{"formula": "CdInSbTe", "sg": "R3m, No. 160", "xc": "HSE06", "calculated least direct gap [eV]": 0.82}
{"formula": "strontium manganite (SrMnO3)", "sg": "Pm-3m, No. 221", "xc": "r2SCAN+U", "bulk modulus [GPa]": 189, "measured": "SrMnO3 (4-layer polytype, P63/mmc): bulk modulus 136 GPa (powder, compression in nitrogen medium to 40 GPa)"}
{"formula": "NaSn2As2", "sg": "R-3m", "xc": "optB86b-vdW", "calculated band gap [eV]": 0.00, "measured": "band gap 0 eV (a metal, no gap)"}
{"formula": "Fe4OF6", "sg": "C2/c, No. 15", "xc": "r2SCAN+U", "calculated band gap [eV]": 2.39}
{"formula": "CsTmHgS3", "sg": "Cmcm, No. 63", "xc": "r2SCAN+rVV10", "density [g/cm³]": 6.03, "energy above competing phases [meV/atom]": 21}
{"formula": "Pr2WC2", "sg": "P4_2/mnm, No. 136", "xc": "r2SCAN", "shear modulus [GPa]": 70, "Young's modulus [GPa]": 180}
{"formula": "Nb4Ni3", "sg": "P6/mmm, No. 191", "xc": "r2SCAN", "formation energy [eV/atom]": -0.18}
{"formula": "CaY2O4", "sg": "Fd-3m", "xc": "r2SCAN", "volume [Å³/atom]": 15.8}
{"formula": "Sr3CaIr2O9", "sg": "P-3m1, No. 164", "xc": "r2SCAN", "formation energy [eV/atom]": -2.17}
{"formula": "Sm2InTe", "sg": "P4/mmm, No. 123", "xc": "r2SCAN", "formation energy [eV/atom]": -0.97}
{"formula": "(110)-oriented Mn2Sc2O7 surface", "sg": "Fd-3m, No. 227", "xc": "r2SCAN", "surface energy [J/m2]": 1.51}
{"formula": "(111)-oriented alpha-ZrPt surface", "xc": "r2SCAN+rVV10", "surface energy [J/m2]": 1.91}
{"formula": "yttrium oxyselenide (Y2O2Se)", "sg": "P-3m1, No. 164", "xc": "r2SCAN with independent particles and HSE06's gap", "Abbe number": 23.6, "spread of the onset of absorption between polarisations [eV]": 0.29, "electronic permittivity by independent particles": 5.00, "limiting solar efficiency of a film 500 nm thick [%]": 0.2, "absorption coefficient at 589 nm [per μm]": 0.00}
{"formula": "AlSiP", "sg": "P3m1, No. 156", "case": "temperature: 600, bands: hse06, carriers: electrons, doping: 19", "xc": "AMSET without the carriers' screening of phonons (r2SCAN's bands fitted to HSE06's, with spin-orbit coupling)", "Seebeck coefficient with 10¹⁹ electrons per cm³ at 600 K by AMSET [μV/K]": -378, "peak power factor with electrons at 600 K by AMSET [μW/(cm K²)]": 40.9, "peak power factor with electrons at 600 K by AMSET along the best axis [μW/(cm K²)]": 41.4, "ratio of the best axis's peak power factor with electrons at 600 K by AMSET to the worst axis's at that doping": 1.0, "peak figure of merit with electrons at 600 K for an assumed lattice": 1.32}
{"formula": "Hg4Se3S", "sg": "P3221", "case": "(01-11) surface", "xc": "r2SCAN+rVV10", "surface energy [J/m2]": 0.39}
{"formula": "dolomite-type SrMg(CO3)2", "xc": "HSE06", "calculated band gap [eV]": 7.06}
{"formula": "(001)-oriented Hf3Os surface", "sg": "I-42m, No. 121", "xc": "r2SCAN", "work function [eV]": 3.45}
{"formula": "Cu4FeGe2S7", "sg": "C2", "xc": "r2SCAN", "free path beyond which half of the heat is carried at 300 K by the Boltzmann equation in r2SCAN [nm]": 161.0, "share of the heat-carrying phonons' scattering that is by four-phonon collisions at 300 K by the Boltzmann equation in r2SCAN [%]": 12.5}
{"formula": "palladosilicide (palladium silicide)", "xc": "r2SCAN", "bulk modulus [GPa]": 192}
{"formula": "PdAu", "sg": "I4_1/amd, No. 141", "xc": "r2SCAN", "formation energy [eV/atom]": -0.11}
{"formula": "ZnV2O6", "sg": "Pbcn", "xc": "r2SCAN", "bulk modulus [GPa]": 161, "measured": "ZnV2O6 (monoclinic ambient phase, C2/m): bulk modulus 129 GPa (300 K, high-pressure synchrotron powder XRD)"}
{"formula": "Mn3Au5", "sg": "C2/m, No. 12", "xc": "r2SCAN", "bulk modulus [GPa]": 126}
{"formula": "Sc2O", "sg": "P-3m1, No. 164", "xc": "r2SCAN", "volume [Å³/atom]": 15.4}
{"formula": "Ta4Ru", "sg": "I4/m", "xc": "r2SCAN", "volume [Å³/atom]": 17.0}